DFT-PBE predicts that FeSi-type RuSi in #198 (under biaxial strain of -2.25% in the (001) plane) has a volume of 13 Å³/atom.

Experiment gives TiS2 (C2/m) a volume of 39.12 Å³/atom (diffraction). DFT-PBE gives cubic TiS2 in Fd-3m a volume of 20 Å³/atom.

Experimentally, unstrained TaGe2 (P6222) has a volume of 15.79 Å³/atom (diffraction). DFT (r2SCAN) predicts that CrSi2-type TaGe$_{2}$ ([0001] axis strained uniaxially by -0.5%) has a volume of 16 Å³/atom.

DFT-PBEsol gives RbInCu2O4 in Amm2 a volume of 14 Å³/atom.

PBE+D3(BJ) predicts that ZnSiN$_{2}$ in #187 has a volume of 12 Å³/atom.

DFT-PBEsol predicts that MgZnBi4O12 in Pm (+0.8% biaxial strain in the (001) plane) has a volume of 13 Å³/atom.

PET-OMAD-S (machine-learned potential) gives ordered Hf$_{0.25}$Ti$_{0.75}$O$_{2}$ in #8 (under biaxial strain of +1% in the (100) plane) a volume of 13 Å³/atom.

Experimentally, HfPbO3 (Pbam) has a volume of 14.10 Å³/atom (100 K, diffraction). DFT-PBEsol gives cubic HfPbO$_{3}$ in #221 a volume of 14 Å³/atom.